B1 gadolinium mononitride by vdW-DF3-opt2 -> atomic volume 15.2 Å3/atom; vs experiment: volume 15.62 Å³/atom (diffraction)
zinc indium telluride (ZnIn2Te4) (I-4, no. 82) by HSEsol -> calculated electronic band gap 1.71 eV; vs experiment: band gap 1.4 eV (roughly, a direct gap, at an unstated temperature, by optical absorption)
yttrium(III) chloride (YCl3) (C2/m, no. 12) by LDA -> ΔEf -2.49 eV/atom; vs experiment: formation enthalpy -1001 kJ/mol
SmBiW2O9 (Pnma, no. 62) by B3LYP -> ΔEf -2.50 eV/atom
Bi12GeO20 (I23, no. 197), r²SCAN-relaxed geometry by HSE06 -> calculated electronic band gap 3.64 eV; vs experiment: band gap 3.2 eV
SmScO3 (Pnma) by rVV10 -> elastic constant C33 276 GPa, elastic constant C44 83.3 GPa, elastic constant C66 101 GPa
half-Heusler HfCoSb by r²SCAN+D4 -> elastic constant C33 307 GPa, elastic constant C44 81.9 GPa, elastic constant C66 81.9 GPa
beta-digallium triselenide by vdW-DF2 -> ΔEf -0.57 eV/atom; vs experiment: Ga2Se3 (cubic, F-43m): formation enthalpy -408.8 kJ/mol (298 K)
NaCl-type rubidium iodide, using the r2SCAN-rVV10 relaxed structure by an optimally tuned hybrid with spin-orbit coupling -> calculated electronic band gap 6.60 eV; vs experiment: band gap 6.1 eV (rocksalt)
zirconium triselenide (ZrSe3) (P21/m, no. 11) by HSE06+D3 -> calculated electronic band gap 0.68 eV; vs experiment: optical gap 1.25 eV (ZrSe3 type)
boron subphosphide (B6P) (R-3m, no. 166) by r²SCAN+D3 -> ΔEf -0.33 eV/atom; vs experiment: formation enthalpy -129.7 kJ/mol (298 K, from white phosphorus; uncertainty up to 25 kcal/mol; assumed Debye temperature used, vapour equilibrium)
rubidium hexafluorozirconate (Rb2ZrF6) (P-3m1, no. 164) by vdW-DF3-opt2 -> ΔEf -3.56 eV/atom
wurtz-stannite AgCd2GaS4 by r²SCAN0 -> ΔEf -0.81 eV/atom
cubic Laves phase LaPt2 by HSEsol -> atomic volume 19.3 Å3/atom; vs experiment: volume 19.58 Å³/atom (diffraction)
zinc-blende ZnS (F-43m) by vdW-DF2 -> elastic constant C33 83.8 GPa, elastic constant C44 41.4 GPa, elastic constant C66 41.4 GPa; vs experiment: C44 46 GPa (cubic)
hexagonal perovskite Ba5Ta4O15 by r2SCAN -> atomic volume 14.4 Å3/atom; vs experiment: volume 14.29 Å³/atom (298 K, diffraction)
zinc-blende indium(III) antimonide (F-43m, no. 216) by HSE06+D3 -> unit-cell edge length a 6.446 Å; vs experiment: a = 6.48 Å (300 K)
double perovskite cesium sodium iron chloride by LDA (remark: without LO-TO splitting) -> highest phonon wavenumber at q = 0 (without LO–TO splitting) 300 1/cm; vs experiment: highest zone-centre phonon 299.7 cm⁻¹ (single crystal, 110 K, polarised Raman scattering)
lithium fluoride (LiF) (Fm-3m, no. 225) by PBE -> atomic volume 8.4 Å3/atom; vs experiment: volume 8.17 Å³/atom (diffraction)
cubic perovskite BZO by r²SCAN0 -> total (electronic + ionic) dielectric constant 43.5; vs experiment: static permittivity 43 (perovskite, 298 K)
Th2Se5 (Pbcn, no. 60) by HSEsol -> atomic volume 23.7 Å3/atom; vs experiment: volume 24.07 Å³/atom (diffraction)
cadmium(II) chloride (CdCl2) (R-3m, no. 166) by HSE06+D3 (remark: the highest polar mode's) -> νTO(Γ) 205 1/cm
iron(II) orthogermanate (Fe2GeO4) (Fd-3m, no. 227) by r2SCAN -> net magnetic moment μ 1.14 μ_B/atom
stibnite Sb2S3 (Pnma) by HSE06+D3 -> T_Debye 250 K; vs experiment: Debye temperature 310 K (orthorhombic)
CoGa3 (P42/mnm, no. 136) by r2SCAN -> atomic volume 15.3 Å3/atom; vs experiment: volume 15.33 Å³/atom (diffraction)
demicheleite-(I) (BiSI) (Pnma), on the r2SCAN+rVV10 structure by B3LYP (remark: it relaxed far from the starting structure) -> calculated electronic band gap 2.84 eV; vs experiment: band gap 1.5 eV (powder, room-temperature diffuse reflectance)
BaCuSeF (P4/nmm, no. 129) by rVV10 -> unit-cell edge length a 4.278 Å, length of lattice vector c 9.167 Å; vs experiment: a = 4.239, c = 9.122 Å
Ca3WO6 (P21/c) by r2SCAN -> atomic volume 12.8 Å3/atom; vs experiment: volume 12.91 Å³/atom (diffraction)
K2FeGe3Se8 (P21, no. 4) by B3LYP (remark: it relaxed far from the starting structure) -> ΔEf -0.70 eV/atom
cadmium thioindate (CdIn2S4) (Fd-3m, no. 227), r²SCAN-relaxed geometry by G₀W₀@HSE06 -> calculated electronic band gap 2.61 eV; vs experiment: band gap 2.28 eV (spinel, 300 K, indirect, allowed, optical)
L12 Cu3Au (Pm-3m) by BEEF-vdW -> bulk modulus B0 123 GPa; vs experiment: bulk modulus 152 GPa
RbFeMo2O8 (P-3m1) by AM05 -> atomic volume 18.2 Å3/atom